First-principles data

theta-Al2O3 (C2/m), +2.4% uniaxial strain along [100]; PBEsol; cell volume per atom 9.5 Å³ per atom [experiment: unstrained Al2O3 (C2/m): volume = 9.37 Å³/atom (diffraction)]
Sc₄RhPt₂Pd (R3̄m, #166); r2SCAN; cell volume per atom 17.5 Å³ per atom
Zn₄TeSSe₂ (Cm, #8), +1.2% uniaxial strain along [010]; Stillinger-Weber (force field); cell volume per atom 23.7 Å³ per atom
CS2 (Pnma), at 1 GPa; r²SCAN+D3(BJ); cell volume per atom 23.3 Å³ per atom
Hg₃Zn₃Se₄Te₂ (P3m1, #156); PET-OMAD-S (machine-learned potential); cell volume per atom 27.4 Å³ per atom
FeIr₃ (Pm3̄m, #221), -1.6% uniaxial strain along [001]; PET-OMat-S (machine-learned potential); cell volume per atom 13.8 Å³ per atom
Co2O3 (Ia-3); LDA; cell volume per atom 8.3 Å³ per atom
NaIn₂Br₃ (Immm, #71); LDA; cell volume per atom 30.2 Å³ per atom
Y₅LiIn₄ (P4/mmm, #123), +2.4% uniaxial strain along [100]; PET-OMat-S (machine-learned potential); cell volume per atom 26.5 Å³ per atom
C₇H₇NO₃Se (P1̄, #2); rVV10; cell volume per atom 10.1 Å³ per atom
Ni₈Zn (I4/mmm, #139), -2% uniaxial strain along [110]; PET-OMat-S (machine-learned potential); cell volume per atom 11.0 Å³ per atom
TiPd₃ (Pmmn, #59), +1.5% biaxial strain in the (001) plane; PBEsol; cell volume per atom 14.8 Å³ per atom [experiment: unstrained TiPd3 (Pm-3m): volume = 13.94 Å³/atom (diffraction)]